Simulation summary

Within SevenNet-l3i5 (machine-learned potential), TiGaO$_{3}$ (R3c) is found to have a volume per atom of 11 Å³/atom.

Within PET-OMat-S (machine-learned potential), Ga4SbAs2P (P-42m) is found to have a volume per atom of 25 Å³/atom.

calcite-type indium orthoborate was studied in DFT (LDA), where its volume per atom equals 10 Å³/atom. Experiment gives it a volume of 10.36 Å³/atom (296 K, diffraction).

Within PET-OMat-S (machine-learned potential), Al$_{8}$As$_{7}$Bi (Pmm2) is found to have a volume per atom of 25 Å³/atom.

Within DFT (LDA), ordered GaTe$_{0.5}$Se$_{0.5}$ (P$\bar{6}$m2) (at 1 GPa) is found to have a volume per atom of 25 Å³/atom.

MnCoPd$_{3}$Ni$_{3}$ (P$\bar{4}$m2) ((001) in-plane biaxial strain of -2%) was studied in DFT (PBE), where its volume per atom equals 13 Å³/atom.

rhombohedral barium titanium oxide (R3m) was studied in CHGNet 0.3.0+D3(BJ) (machine-learned potential), where its volume per atom equals 13 Å³/atom. Experimentally, it has a volume of 12.84 Å³/atom (diffraction).

ordered Cd$_{0.5}$Zn$_{0.5}$S$_{0.5}$Se$_{0.5}$ (P3m1) was studied in vdW-DF-cx, where its volume per atom equals 24 Å³/atom.

Within rev-vdW-DF2, PdTeSe (P3m1) ((11$\bar{2}$0) in-plane biaxial strain of +2%) is found to have a volume per atom of 23 Å³/atom.

Ta$_{2}$HfN$_{3}$ (P$\bar{6}$) was studied in MACE-MPA-0 (machine-learned potential), where its volume per atom equals 12 Å³/atom.

Ti$_{5}$Nb$_{2}$N$_{7}$ (C2/m) ((010) in-plane biaxial strain of +2.25%) was studied in DFT (PBE), where its volume per atom equals 10 Å³/atom.

Ge$_{5}$Si (Imm2) (-2% uniaxial strain parallel to [100]) was studied in DFT (PBEsol), where its volume per atom equals 22 Å³/atom.

Within DFT (PBE), Dy$_{4}$CrCd (F$\bar{4}$3m) is found to have a volume per atom of 27 Å³/atom.

rocksalt lanthanum mononitride (Fm$\bar{3}$m) was studied in DFT (LDA), where its volume per atom equals 18 Å³/atom. When it is measured, the volume is 18.30 Å³/atom (diffraction).

Li$_{2}$CdPd (Fm$\bar{3}$m) was studied in PET-OMat-S (machine-learned potential), where its volume per atom equals 15 Å³/atom.

Within bond-order (force field), ordered CdTe$_{0.5}$Se$_{0.5}$ (Cm) (-1.5% uniaxial strain parallel to [010]) is found to have a volume per atom of 30 Å³/atom.

W3ReS8 (#25) (uniaxial strain ∥ [001]: -2.4%) was studied in PBE+D3(BJ), where its volume per atom equals 17 Å³/atom.

Within SCAN, GaAlNSb (Pmm2) is found to have a volume per atom of 18 Å³/atom.

Er$_{3}$FeCrS$_{7}$ (P6$_{3}$) was studied in DFT (PBE), where its volume per atom equals 20 Å³/atom.

Within SevenNet-0 (machine-learned potential), NbNH (Pmn2$_{1}$) is found to have a volume per atom of 10 Å³/atom.

fluorite-type cobalt disilicide ((001) in-plane biaxial strain of -0.5%) was studied in DFT (PBEsol), where its volume per atom equals 13 Å³/atom. Experiment gives unstrained CoSi2 (Fm-3m) a volume of 12.87 Å³/atom (diffraction).

Within SevenNet-l3i5 (machine-learned potential), magnesium metagermanate (MgGeO$_{3}$) (I4/mcm) (at 5 GPa) is found to have a volume per atom of 10 Å³/atom. As measured, MgGeO3 (C2/c) at ambient pressure has a volume of 10.88 Å³/atom (293 K, diffraction).

Within WC, AlGaN2 (P4/mmm) is found to have a volume per atom of 9 Å³/atom.

Within SevenNet-l3i5 (machine-learned potential), La$_{2}$YLuO$_{6}$ (Pm) is found to have a volume per atom of 15 Å³/atom.

Ti8Si5Ge3 (P2/m) was studied in DFT (PBEsol), where its volume per atom equals 15 Å³/atom.

Within PET-OMAD-S (machine-learned potential), WMoIrO$_{9}$ (P4mm) (at 6 GPa) is found to have a volume per atom of 13 Å³/atom.

Within DFT (PBE), δ-titanium dihydride (Fm$\bar{3}$m) ((110) in-plane biaxial strain of -1.5%) is found to have a volume per atom of 7 Å³/atom. When unstrained TiH2 (Fm-3m) is measured, the volume is 7.42 Å³/atom (diffraction).

Within PBE+D3(BJ), ordered W$_{0.5}$Mo$_{0.5}$S$_{2}$ (Pmn2$_{1}$) is found to have a volume per atom of 18 Å³/atom.

ordered PbZr$_{0.5}$Ti$_{0.5}$O$_{3}$ (I4mm) was studied in LAK, where its volume per atom equals 14 Å³/atom.

Within MACE-MPA-0 (machine-learned potential), Ni$_{3}$Fe (I4/mmm) (+1.5% uniaxial strain parallel to [110]) is found to have a volume per atom of 11 Å³/atom. When unstrained Ni3Fe (Pm-3m) is measured, the volume is 11.14 Å³/atom (diffraction).

PbSiCSn (R3m) was studied in r2SCAN+rVV10, where its volume per atom equals 21 Å³/atom.

Within DFT (PBE), CdSnO$_{2}$ (P2$_{1}$/m) (at 8 GPa) is found to have a volume per atom of 16 Å³/atom.